First-principles data

HfGeO4 [Cmmm], +1% biaxial strain in the (001) plane | LAK | volume per atom 11.2 Å^3/atom [experiment: unstrained HfGeO4 (I41/a): volume 10.34 Å³/atom (diffraction)]
HgZnSTe [R3m] | Stillinger-Weber (force field) | volume per atom 26.3 Å^3/atom
beta-Sn, at p = 3 GPa | PET-OMat-S (machine-learned potential) | volume per atom 26.8 Å^3/atom [experiment: Sn (I41/amd) at ambient pressure: volume 27.05 Å³/atom (diffraction)]
MgZnO2 [Pm] | DFT (PBE) | volume per atom 12.3 Å^3/atom
TiWNi2Si4 [P2/m], at p = 4 GPa | DFT (PBE) | volume per atom 13.1 Å^3/atom
Sc4InN5 [R-3m] | PET-OMat-S (machine-learned potential) | volume per atom 11.8 Å^3/atom
Sc2AlInN4 [Imma], at p = 9 GPa | DFT (PBEsol) | volume per atom 10.5 Å^3/atom
TiTaCSi [R3m] | MACE-MPA-0 (machine-learned potential) | volume per atom 13.5 Å^3/atom
Ta5C6 [P6_3/mcm] | DFT (PBEsol) | volume per atom 11.7 Å^3/atom
HfTaSi4 [F222] | DFT (PBE) | volume per atom 15.4 Å^3/atom
CeTi2Ga2Sb [P4mm], at p = 0.5 GPa | DFT (PBE) | volume per atom 21.5 Å^3/atom
MgAl2O4 [R3m] | PET-MAD-S 1.6 (machine-learned potential) | volume per atom 9.4 Å^3/atom [experiment: MgAl2O4 (Fd-3m): volume 9.42 Å³/atom (diffraction)]